DFT results

- TiN: GGA-PBE length of lattice vector a 4.250 angstrom, ρ 5.355 g/cm3, mean nearest-neighbor separation 2.125 angstrom, avg. distance from Ti to its 6 NNs 2.125 angstrom; vs measured: a = 4.242 Å (X-ray diffraction), density = 5.4 g/cm³ (cubic, 293 K)
- LiIr in P-6m2, (11-20) surface, 4.0 Å film: RPBE density of states N(E) averaged over approximately EF ± 0.2 eV 1.085 states/eV per atom
- InTeI in P2₁/c, ultrathin sheet, number of layers: 2: revPBE+D3(BJ) directional harmonic mean hole mass ⟨1/mh*⟩⁻¹ 1.009 m_e
- ZrSn₂Se₆ in C2/m, ultrathin sheet, number of layers: 1: rev-vdW-DF2 E_vac − E_VBM 6.03 eV
- CdZnCl₄ in C2/m, ultrathin sheet, number of layers: 1: PBEsol+D3(BJ) enthalpy of formation -1.16 eV per atom
- Sc₄GaN₅ in C2/m: GGA-PBEsol directional harmonic mean hole mass ⟨1/mh*⟩⁻¹ 0.433 m_e, Voigt–Reuss–Hill shear modulus 140.4 GPa, Young's modulus E in the Hill approximation 346.2 GPa
- rutile-type MnF₂, Fe-on-Mn substitution (Fe(Mn)), site fraction 1/8: r2SCAN+rVV10 calculated width of the largest electronic gap close to EF 1.368 eV, calculated highest occupied to lowest unoccupied eigenvalue gap 1.182 eV; vs measured: undoped MnF2 (rutile, P42/mnm): band gap = 9.0 eV
- Pb₆SeS₅ in C2/m: GGA-PBE enthalpy of formation -0.55 eV per atom
- Nb2Cr2CN in P4mm, (110) surface, 8.6 Å film: r²SCAN (remark: doubtful) density of states N(E) averaged over approximately EF ± 0.2 eV 0.539 states/eV per atom
- KAgNa₂Ti₂O₆ in C2: AM05 enthalpy of formation -2.23 eV per atom
- PdCrO2 in C2/m, neutral O vacancy, 32-atom cell, from the pure elements: LDA E_f 4.49 eV
- TiMoAl₆ in C2/m, neutral interstitial N atom (Nᵢ), 24-atom simulation cell, with respect to the elemental phases: GGA-PBEsol E_f 0.01 eV
- Si₅C₂Ge₃ in Cm: GGA-PBEsol enthalpy of formation 0.22 eV per atom
- Heusler ScCu₂In (110) surface, film thickness 9.1 Å: r²SCAN density of states N(E) averaged over approximately EF ± 0.2 eV 0.556 states/eV per atom
- ZrAlN2 in P-3m1, (10-10) surface, 7.8 Å film: GGA-PBE density of states N(E) averaged over approximately EF ± 0.2 eV 0.282 states/eV per atom
- CdCl2-type NiCl₂: rev-vdW-DF2 length of lattice vector a 3.449 angstrom, unit cell dimension c 16.96 angstrom, ρ 3.695 g/cm3, mean nearest-neighbor separation 2.384 angstrom, mean layer spacing 5.654 angstrom; vs measured: a = 3.483, c = 17.4 Å (diffraction), density = 3.55 g/cm³
- GeSiN₂O in Cm, neutral O vacancy (V(O)) (next to 2 Ge), supercell of 30 atoms: GGA-PBE calculated width of the largest electronic gap close to EF 2.834 eV, calculated highest occupied to lowest unoccupied eigenvalue gap 2.834 eV
- CuPt-type InGaP₂ (112̄0) surface, film thickness 8.0 Å: GGA-PBEsol mean nearest-neighbor separation 2.383 angstrom, height difference between the highest and lowest nuclei in the film 6.770 angstrom, shortest interatomic distance d_min 2.323 angstrom
- HfZrTi₂Si₄ in Pm: GGA-PBEsol density of states N(E) averaged over approximately EF ± 0.4 eV 0.358 states/eV per atom
- Lu2MgS4 in Fd-3m: SevenNet-l3i5 (machine-learned potential) average volume per atom 23.8 Å3/atom; vs measured: volume = 23.44 Å³/atom (diffraction)
- 2H-GaP (101̄0) surface, film thickness 9.9 Å: HSE06@PBE electron affinity (EA) 3.53 eV; vs measured: GaP (zincblende, F-43m): electron affinity = 3.8 eV (298 K)
- Ti₃TaNi₂Al₆ (100) surface in P2/m, film thickness 20.2 Å: GGA-PBEsol surface energy σ 1.81 J/m^2
- TiAg in P4/nmm: GGA-PBE (remark: doubtful) average electron speed at the Fermi level 3.876 10⁵ m/s
- ScInN₂ (010) surface in C2/m, film thickness 8.1 Å: r²SCAN mean nearest-neighbor separation 2.169 angstrom, height difference between the highest and lowest nuclei in the film 6.483 angstrom, shortest interatomic distance d_min 2.041 angstrom
- Al₂O₃, slab cut parallel to the (0001) plane, thickness of about 11 Å, with substitution of the outermost Al by Y: GGA-PBE electron affinity (EA) 1.18 eV
- CSi₉ in I4̄m2, neutral C vacancy (V(C)), in the carbon-rich limit, using a cell of 50 atoms: r²SCAN (remark: doubtful: it includes the strain energy of another functional's geometry) E_f 0.39 eV
- Ga2Al2SnO8 in C2/m: GGA-PBE Voigt–Reuss–Hill shear modulus 75.91 GPa, Young's modulus E in the Hill approximation 194.5 GPa, ν_VRH 0.281
- CoAl₅, slab cut parallel to the (001) plane, thickness ≈ 13 Å, indexed as {111} in the underlying cubic cell, In substituted for the outermost Al: r²SCAN E_vac − EF 4.04 eV
- Au in Fm-3m: EAM (force field) average volume per atom 17.0 Å3/atom; vs measured: volume = 16.96 Å³/atom (diffraction)
- Pt₂GeSi (010) surface in P2₁/m, film thickness 3.7 Å: GGA-PBEsol E_vac − EF 4.94 eV
- VMn₇C₂ in P4/mmm: MACE-MPA-0 (machine-learned potential) elastic tensor component C44 66.30 GPa, maximum phonon frequency at Γ (simulation cell) 654.3 cm^-1
- HfZrSi₂O₈ in I4̄m2, Ge-on-Si substitution (Ge(Si)) (site 1 of 2), site fraction 1/6: SevenNet-0 (machine-learned potential) substitution energy 3.76 eV